Se (selenium) [P3_121]; r²SCAN+D3(BJ) (remark: doubtful: it relaxed to a cell whose proportions differ from the given one's by over 8%); volume: 26.8 Å^3/atom [observed: volume 26.10 Å³/atom (diffraction)]